orthorhombic magnesium silicon nitride / GGA-PBEsol / bulk modulus B0: 178 GPa [experiment: bulk modulus = 184 GPa (powder)]
Y2InSe [P6_3/mmc, No. 194] / r²SCAN / bulk modulus B0: 66 GPa
CdZnTeSe [R3m] / r²SCAN+rVV10 / bulk modulus B0: 53 GPa
LiSnAs [P6_3mc, No. 186] / r²SCAN+rVV10 / bulk modulus B0: 32 GPa
ThMg4Rh2 [P4_2/mnm, No. 136] / r²SCAN / bulk modulus B0: 73 GPa
chromous phosphate [P2_1/c, No. 14] / r²SCAN+U / bulk modulus B0: 104 GPa
In3VO6 [R3, No. 146] / r²SCAN+U / bulk modulus B0: 186 GPa
K3Hg11 [Immm, No. 71] / r²SCAN / bulk modulus B0: 17 GPa
V12O29 [C2/m, No. 12] / r²SCAN+U / bulk modulus B0: 81 GPa
lead hexaselenohypodiphosphate [P2_1/c, No. 14] / r²SCAN+rVV10 / bulk modulus B0: 36 GPa
rubidium stannate [Cmcm, No. 63] / r²SCAN+rVV10 / bulk modulus B0: 54 GPa
ordered MoTe0.5Se1.5 [P3m1, No. 156] / r²SCAN+rVV10 / bulk modulus B0: 48 GPa
TbNi2Si2 [I4/mmm] / r²SCAN / bulk modulus B0: 147 GPa
NiTeO4 [I4_1md, No. 109] / r²SCAN+U / bulk modulus B0: 175 GPa
Cs2LiAl3F12 [R-3m, No. 166] / r²SCAN / bulk modulus B0: 58 GPa
cesium hexafluoroplatinate(IV) [P-3m1, No. 164] / r²SCAN+rVV10 / bulk modulus B0: 31 GPa